{"formula": "Cd2Mg6S5Te3", "sg": "P3m1", "xc": "HSE06", "average volume per atom [Å3/atom]": 27.0}
{"formula": "monoclinic Li₂UO₃", "sg": "C2/m, #12", "xc": "r²SCAN", "magnetization M [μ_B/atom]": 0.33}
{"formula": "AuS2TaO7", "sg": "Cmcm", "xc": "GW (G0W0@PBE)", "calculated Eg (direct) [eV]": 3.159, "median optical transition energy [eV]": 9.351}
{"formula": "tetragonal NbMoPt₆", "sg": "P4/mmm, #123", "case": "(001)-plane biaxial strain: -1.5%, cell clamped out of plane", "xc": "PBEsol", "N(E) within ~0.2 eV of EF [states/eV per atom]": 1.012, "DOS spin polarization near EF [%]": 28.65, "largest atomic spin magnetic moment [μB]": 1.345, "E(ε) − E(0) [meV per atom]": 14.27, "⟨σ∥⟩ (tension positive) [GPa]": -10.00}
{"formula": "tetragonal RuTi₃Al₄", "sg": "P4/mmm, #123", "case": "constrained to the RuCu₃Al₄ lattice", "xc": "HSE06", "elastic stiffness c33 [GPa]": 263.6, "elastic stiffness c44 [GPa]": 148.1, "ν_VRH": 0.392, "polycrystalline longitudinal sound velocity [km/s]": 7.472, "polycrystalline shear wave velocity [km/s]": 3.148, "Debye temperature (elastic) [K]": 449.0}
{"formula": "tetragonal MnPtCu₂", "sg": "P4/mmm, #123", "case": "at p = 2.5 GPa", "xc": "PBEsol", "average volume per atom [Å3/atom]": 12.7}
{"formula": "trigonal CoPt₂In₃", "sg": "P3̄m1, #164", "xc": "PET-OMat-S (machine-learned potential)", "remark": "without LO-TO splitting", "ω_max(Γ) [cm⁻¹]": 151}
{"formula": "monoclinic Ta₂W₃Ni", "sg": "C2, #5", "case": "at p = 8 GPa", "xc": "HSE12s", "calculated VBM–CBM gap [eV]": 0.00}
{"formula": "orthorhombic C₄H₁₁NO₂Te", "sg": "Pmn2₁, #31", "xc": "HSE06+D3", "calculated Eg (direct) [eV]": 4.354, "hole effective mass (harmonic mean over directions) [m0]": 1.440}
{"formula": "hexagonal dichromium nitride", "case": "uniaxial [11̄00] strain of +1%", "xc": "r²SCAN", "a-axis length [Å]": 4.798, "lattice parameter c [Å]": 4.358, "crystallographic density Dx [g/cm^3]": 6.801, "average distance from each atom to its closest neighbor [Å]": 1.916, "shortest Cr–neighbor distance in the first coordination shell [Å]": 1.908, "first-shell Cr bond distance (max.) [Å]": 1.942, "observed": "unstrained Cr2N (hexagonal, P-31m): a = 4.818, c = 4.49 Å, density = 6.51 g/cm³ (theoretical density)"}
{"formula": "trigonal Mg₃Zn₃S₄Se₂", "sg": "P3m1, #156", "case": "uniaxial [11̄00] strain of -1%", "xc": "r2SCAN50", "calculated Eg (direct) [eV]": 5.675}
{"formula": "orthorhombic Ru₃Pd₃Al₅Ga", "sg": "Cmm2, #35", "xc": "LAK", "remark": "doubtful: it includes the strain energy of another functional's geometry", "formation enthalpy [eV/atom]": -0.79}
{"formula": "Bi2Te3", "sg": "P-3m1", "case": "+2% biaxial strain in the (0001) plane", "xc": "rev-vdW-DF2", "average electron effective mass [m0]": 0.10, "observed": "unstrained Bi2Te3 (tetradymite, R-3m): electron mass = 0.58 m_e (density-of-states)"}
{"formula": "monoclinic Eu₃Zn₆Al₃SiGe₂", "sg": "C2, #5", "xc": "PBEsol", "magnetization M [μ_B/atom]": 1.38}
{"formula": "tetragonal Sn₂GePb", "sg": "I4̄2d, #122", "xc": "LDA", "N(E) within ~0.2 eV of EF [states/eV per atom]": 0.105}
{"formula": "orthorhombic FePt₂Pd", "sg": "Pmmm, #47", "xc": "EAM (force field)", "minimum optical phonon frequency ω_min at the Γ point (imaginary modes negative) [cm⁻¹]": 71.81}
{"formula": "tetragonal GdSn₃", "sg": "P4/mmm, #123", "xc": "r²SCAN", "magnetization M [μ_B/atom]": 0.00}
{"formula": "Nb3Mo13", "sg": "Amm2", "xc": "r2SCAN+SOC", "remark": "doubtful: it includes the strain energy of another functional's geometry", "formation enthalpy [eV/atom]": -0.07}
{"formula": "orthorhombic Ba₄YSbO₈", "sg": "Cmmm, #65", "xc": "HSE06", "calculated Eg (direct) [eV]": 4.943}
{"formula": "Ti3W2", "sg": "R-3m", "xc": "SOGGA11", "calculated VBM–CBM gap [eV]": 0.00}
{"formula": "tetragonal Nb₅W₄Co", "sg": "P4/mmm, #123", "case": "(100)-plane biaxial strain: +3%, cell clamped out of plane", "xc": "r2SCAN+SOC", "remark": "not the ground state; doubtful", "N(E) within ~0.2 eV of EF [states/eV per atom]": 0.732}
{"formula": "AlB2-type titanium diboride", "case": "uniaxial [112̄0] strain of +1.2%", "xc": "HSE06", "average volume per atom [Å3/atom]": 8.5, "observed": "unstrained TiB2 (P6/mmm): volume = 8.59 Å³/atom (diffraction)"}
{"formula": "triclinic C₁₀H₁₂P₂O₄", "sg": "P1̄, #2", "case": "at p = 2 GPa", "xc": "rVV10", "calculated Eg (direct) [eV]": 3.246}
{"formula": "rhombohedral Rh₃PtAl₄", "sg": "R3̄m, #166", "xc": "RPA@r2SCAN", "formation enthalpy [eV/atom]": -1.04}